Simulation summary

Calculations on CuInGeS4 [I-4] with SevenNet-l3i5 (machine-learned potential) yield a volume of 23 Å³ per atom.
With HSE06 hybrid DFT, we obtain for CaAg3Al2 [Cmmm] a volume of 20 Å³ per atom.
Calculations on ZrSe2I2 [C2/m] with r²SCAN+D3(BJ)-ATM yield a volume of 33 Å³ per atom.
As measured, unstrained VPt (P4/mmm) has a volume of 14.08 Å³/atom (diffraction). With PET-OMat-S (machine-learned potential), we obtain for VPt [P4/mmm] ((001) biaxial strain, ε = +2%) a volume of 15 Å³ per atom.
Calculations on BeAgAuGeS4 [I-4] with SG4 yield a volume of 19 Å³ per atom.
With r²SCAN-L, we obtain for TiRuRhIn [F-43m] a volume of 16 Å³ per atom.
With PET-OMAD-S (machine-learned potential), we obtain for Ge4SnSe3Te2 [R3m] a volume of 24 Å³ per atom.
With HSE06 hybrid DFT, we obtain for CdZn2S3 [Cc] (at 8 GPa) a volume of 20 Å³ per atom.
Calculations on MgCd2S2Te [P3m1] with r2SCAN meta-GGA yield a volume of 28 Å³ per atom.
With HISS, we obtain for In3Al2N3Sb2 [R3m] a volume of 19 Å³ per atom.
Calculations on LuZrN2 [R-3m] with r²SCAN+D3(BJ)+SOC yield a volume of 12 Å³ per atom.
With BEEF-vdW, we obtain for Ta2Nb2Pt [Cm] (+2.4% uniaxial strain parallel to [010]) a volume of 18 Å³ per atom.